First-principles data

| crystal | symmetry | system | theory | remark | result | experiment |
|---|---|---|---|---|---|---|
| Co6Ru | C2/m | - | PBEsol | - | unit-cell edge length a 7.860 angstrom; b lattice parameter 3.494 angstrom; c lattice constant 5.533 angstrom; mass per unit volume 10.03 g/cm^3; mean nearest-neighbor separation 2.439 angstrom; interaxial angle β in the conventional cell 97.90 ° | - |
| TiSi | Cmmm | - | PBE | - | formation energy -0.53 eV atom⁻¹ | TiSi (Pnma): formation enthalpy = -143 kJ/mol (mass spectrometry) |
| NbNiSi | F-43m | (110) surface, 4.0 Å film | r2SCAN | - | density of states within about 0.2 eV of the Fermi energy 1.073 states/eV per atom | - |
| Al2InSb3 | I-4m2 | neutral hydrogen interstitial, 30-atom supercell, referenced to the pure elements | PBEsol | - | formation energy 1.41 eV | - |
| TaZrB2 | R-3m | chlorine-on-boron substitution, 25% Cl-doped | PBE | - | unit-cell edge length a 3.392 angstrom; c lattice constant 18.72 angstrom; average distance from the dopant site to its 6 nearest neighbors 3.054 angstrom; change in average atomic volume 16.68 % | - |
| Sn2VSc | Pmn2_1 | (1 0 0) facet, 4.2 Å thick layer | PBEsol | - | net spin moment 0.68 μB/atom | - |
| Ba2N2C2S2ICl | Pm | - | PBEsol | - | V/N 24.7 Å3/atom | - |
| SnSiGe2 | P3m1 | (11-20) surface, 4.1 Å film, hydrogen-capped | WC | - | IP 5.34 eV | - |
| WSeTe | P-6m2 | - | HSE06@PBE | - | computed max. energy gap near EF 1.004 eV; computed energy separation between the highest filled and lowest empty states 1.004 eV | - |
| HgGeN2 | P3m1 | lithium-on-mercury substitution, 25% Li-doped | PBE | - | density of states within about 0.4 eV of the Fermi energy 0.252 states/eV per atom | - |
| La2O3 | C2/m | chlorine-on-oxygen substitution (4-fold site), doped at 1 in 24, biaxially strained by -2.4% in the (10-10) plane | MACE-MPA-0 (machine-learned potential) | - | substitution energy 3.05 eV | - |
| CaZnF4 | C2/c | neutral Cu interstitial, 24-atom cell | LDA | doubtful | total spin magnetic moment of the cell 0.000 μ_B; highest spin magnetic moment among all atomic sites 0.000 μ_B | - |
| ZnLiSb | P6_3mc | (11-20) facet, 4.3 Å thick layer | PBE | doubtful: it includes the strain energy of another functional's geometry | γ_surf 0.56 J m⁻² | - |
| Al3Rh | Pm-3m | neutral aluminum-on-rhodium antisite defect, 32-site supercell | PBEsol | - | mean outward relaxation of the nearest neighbours around the defect 0.021 angstrom; largest host-atom relaxation distance 0.026 angstrom | - |
| CoIr | P4/mmm | - | PET-OMat-S (machine-learned potential) | - | V/N 12.6 Å3/atom | - |
| MoVS2Te2 | P3m1 | neutral Mo-on-V antisite, 24-atom cell | r2SCAN | doubtful | density of states within about 0.4 eV of the Fermi energy 0.255 states/eV per atom; spin polarization near the Fermi level -39.88 % | - |